[DFT (r2SCAN)] HfNi2Zn (space group #123): DOS near EF (about ±0.2 eV) = 0.593 states/eV per atom, Fermi-surface average of vF = 4.384 10⁵ m/s, Voigt–Reuss–Hill shear modulus = 55.20 GPa, E_VRH = 148.3 GPa, stiffness matrix element C11 = 199.5 GPa, stiffness matrix element C12 = 133.8 GPa
[MS1] ScMnSe3 (space group #62) (remark: doubtful: it includes the strain energy of another functional's geometry): heat of formation = -1.14 eV per atom
[DFT (PBEsol)] Cu4ZnPb (space group #2): DOS near EF (about ±0.2 eV) = 0.286 states/eV per atom
[DFT (r2SCAN)] NiZn2Cu5 (space group #47): heat of formation = -0.05 eV per atom
[vdW-DF2] Hf2VS6 (space group #148), at 3 GPa: spin polarization near the Fermi level = 93.15 %, maximum spin magnetic moment on a single atom = 1.213 μ_B
[HSE06+D3] TiS3 (space group #11), +3.6% [100]/[010] shear strain: computed min. direct gap = 0.967 eV, E(ε) − E(0) = 2.804 meV atom⁻¹, shear stress τ = 1.357 GPa [expt.: unstrained TiS3 (P21/m): band gap = 1.0 eV]
[DFT (PBEsol)] Ga4AlB3Sb8 (space group Pmm2): heat of formation = 0.20 eV per atom
[CAM-B3LYP] Y2H2BrI3 (space group #164), P-3m1 ordered phase, 20% dissimilar pairs (remark: doubtful: it includes the strain energy of another functional's geometry): energy measured from that of the P3m1 ordering with an unlike-pair fraction of 20% = 0.068 meV atom⁻¹
[r2SCAN+D3(BJ)] AlIn5N5As (space group P-6m2) (remark: doubtful: two programs disagree under rev-vdW-DF2): computed VBM–CBM gap = 0.00 eV
[B3PW91] Cs2TeO2F4 (space group #139), at 3 GPa: computed min. direct gap = 5.613 eV
[PET-MAD-S 1.6 (machine-learned potential)] Sr2CdAuZn4 (space group #6): bulk modulus = 48 GPa
[HSE12s] CsAuBr2 (space group #129): volume = 35.9 Å^3/atom